formula & symmetry & system & experiment & method & result \\
\hline
tetragonal Au3 Ge4 La2 Pd1 & P-4m2 & - & - & BEEF-vdW & DOS near E_F (about ±0.4 eV) 0.463 states/eV per atom \\
hexagonal Ru3 V1 & P63/mmc & (10-10)-oriented surface, d_slab = 14.0 Å & - & r²SCAN+SOC & DOS near E_F (about ±0.2 eV) 1.220 states/eV per atom \\
hexagonal Hf2 S1 & P63/mmc & Hf-site Mg, substituted fraction x = 1/16 & - & PET-OMat-S (machine-learned potential) & substitution energy 0.9 eV \\
D03 Fe3Ga & - & - & ordered moment 2.5 μB (for Fe) & BEEF-vdW & DOS near E_F (about ±0.4 eV) 0.952 states/eV per atom; degree of spin polarisation around E_F -46.02 %; max. atomic spin moment m_s 2.423 μ_B \\
rhombohedral Ni3C & - & Ni-site Ta, substituted fraction x = 1/24 & - & HSE06 & substitution energy -0.6 eV \\
Ba1 Se4 Ti1 Zn1 & - & (100) thin film, around 12 Å in thickness, indices relative to the ordered structure's axes, outermost Se exchanged for Te & - & TM & ionization energy 5.7 eV \\
tetragonal Bi2 O2 Se1 & I4/mmm & Se-site C, substituted fraction x = 1/5 & - & HSE06 & calculated maximum bandgap in the neighbourhood of the Fermi energy 1.297 eV; calculated energy separation between the highest filled and lowest empty states 1.297 eV \\
MgHg3S4 & P-43m & P substituting for S, 1 in 32 & - & r2SCAN & a 5.859 Å; mean dopant–neighbour distance over the 4 closest atoms 2.455 Å; per-atom volume change ΔV/V_0 0.027 % \\
Zn2ZrTi3O10 & Cm & - & - & r2SCAN & formation energy from the elements -2.9 eV/atom \\
ScAlO3 perovskite & Pnma & O-site Br (site 1 of 2), substituted fraction x = 1/24 & - & SOGGA11 & M_tot per cell 1 μ_B \\
monoclinic Ag2 Ga2 Se3 Te1 & C2 & Se-site P (site 1 of 2), substituted fraction x = 1/12 & - & r2SCAN & a 12.77 Å; cell length b 6.000 Å; c 6.128 Å; mean dopant–neighbour distance over the 4 closest atoms 2.368 Å; per-atom volume change ΔV/V_0 -1.061 % \\
tetragonal Bi1 Hf2 Pd9 & P4/mmm & - & - & TM & DOS near E_F (about ±0.4 eV) 0.326 states/eV per atom \\